r2SCAN+rVV10 predicts that trigonal CeGdSi2I2 (space group P3m1) has an atomic volume of 28.6 A^3/atom. r²SCAN gives monoclinic Zr2FeGa3 (space group Cm) an atomic volume of 17.1 A^3/atom. r²SCAN gives orthorhombic SrNiSn2 (space group Pnma) an atomic volume of 24.9 A^3/atom. r²SCAN predicts that cubic Ti4Zn2O (space group Fd-3m) has an atomic volume of 13.7 A^3/atom. r2SCAN+rVV10 predicts that triclinic C18H14N4 (space group P-1) has an atomic volume of 9.5 A^3/atom. Experiment gives C18H14N4 (P-1) a volume of 9.94 Å³/atom (100 K, diffraction). r²SCAN predicts that hexagonal Zr4SnC3 (space group P6_3/mmc) has an atomic volume of 15.6 A^3/atom. r²SCAN predicts that CaCuPu2O8 (space group Cmmm) has an atomic volume of 13.1 A^3/atom. r²SCAN gives tetragonal Mg8Bi (space group I4/mmm) an atomic volume of 23.4 A^3/atom. r2SCAN+rVV10 gives triclinic AgAu2F8 (space group P-1) an atomic volume of 14.2 A^3/atom. In the lab, AgAu2F8 (P21/c) shows a volume of 14.38 Å³/atom (diffraction). r2SCAN+rVV10 predicts that monoclinic Tl2H2S (space group C2/m) has an atomic volume of 26.5 A^3/atom. r2SCAN+rVV10 gives trigonal Hf2CCl2 (space group P-3m1) an atomic volume of 17.7 A^3/atom. r²SCAN gives tetragonal Ba2Ir3InSn4 (space group P-4m2) an atomic volume of 24.6 A^3/atom. r2SCAN+rVV10 gives monoclinic In2GaI8 (space group C2/m) an atomic volume of 40.9 A^3/atom. r²SCAN predicts that trigonal HfTi3Zn8 (space group P3m1) has an atomic volume of 15.1 A^3/atom. r2SCAN+U gives monoclinic LiCuRhF6 (space group C2/c) an atomic volume of 10.8 A^3/atom. r²SCAN predicts that LaPtZn2Al (space group Imm2) has an atomic volume of 19.6 A^3/atom.